Simulation summary

| Formula | Space group | Case | Method | Remark | Result | experiment |
|---|---|---|---|---|---|---|
| shandite-type Ni3Sn2S2 | R-3m | at 10 GPa | LAK | - | density of states N(E) averaged over approximately E$_{F}$ ± 0.2 eV 0.353 states/eV per atom | - |
| trigonal Sr$_{2}$ZrVS$_{6}$ | P-3m1 | - | DFT (PBE) | - | density of states N(E) averaged over approximately E$_{F}$ ± 0.2 eV 0.381 states/eV per atom; spin polarization near the Fermi level 56.30 %; maximum local spin moment 0.569 μ_B | - |
| rhombohedral CrMoN$_{2}$ | R-3m | - | DFT (PBEsol) | not the ground state | density of states N(E) averaged over approximately E$_{F}$ ± 0.2 eV 0.642 states/eV per atom; average v$_{F}$ 3.660 10⁵ m/s; spin polarization near the Fermi level 38.16 %; maximum local spin moment 2.504 μ_B | - |
| hexagonal niobium nitride (NbN) | P-62m | - | DFT (PBEsol) | - | density of states N(E) averaged over approximately E$_{F}$ ± 0.2 eV 0.143 states/eV per atom | - |
| cubic LiYCu$_{4}$ | F-43m | - | DFT (r2SCAN) | - | density of states N(E) averaged over approximately E$_{F}$ ± 0.2 eV 0.595 states/eV per atom | - |
| ThCr2Si2-type BaRh$_{2}$As$_{2}$ | - | - | DFT (PBEsol) | - | density of states N(E) averaged over approximately E$_{F}$ ± 0.2 eV 0.653 states/eV per atom | - |
| La2CuZrS6 | Fm-3m | - | DFT (PBEsol) | - | density of states N(E) averaged over approximately E$_{F}$ ± 0.2 eV 0.289 states/eV per atom | - |
| CoPtCu | P3m1 | +1.5% biaxial strain in the (0001) plane | DFT (PBEsol) | - | density of states N(E) averaged over approximately E$_{F}$ ± 0.2 eV 1.020 states/eV per atom; average v$_{F}$ 3.389 10⁵ m/s; spin polarization near the Fermi level -62.52 %; maximum local spin moment 1.815 μ_B | - |
| fcc lead | - | - | DFT (PBEsol) | - | density of states N(E) averaged over approximately E$_{F}$ ± 0.2 eV 0.490 states/eV per atom; average v$_{F}$ 14.37 10⁵ m/s; isotropically averaged Drude plasma energy 9.552 eV; direction-averaged ρλ 7.917 10⁻¹⁶ Ω m² | plasma energy = 7.36 eV (Drude fit by eye to infrared optical constants) |
| rhombohedral PtCoOSe | R3m | biaxial ε$_{∥}$ = +0.8%, (0001) plane | DFT (PBEsol) | doubtful | density of states N(E) averaged over approximately E$_{F}$ ± 0.2 eV 0.410 states/eV per atom | - |
| hexagonal YMgAl | P-62m | - | DFT (PBEsol) | - | density of states N(E) averaged over approximately E$_{F}$ ± 0.2 eV 0.597 states/eV per atom | - |
| trigonal ordered Si$_{0.5}$Sn$_{0.5}$ | P3m1 | - | r²SCAN+rVV10 | - | density of states N(E) averaged over approximately E$_{F}$ ± 0.2 eV 0.138 states/eV per atom | - |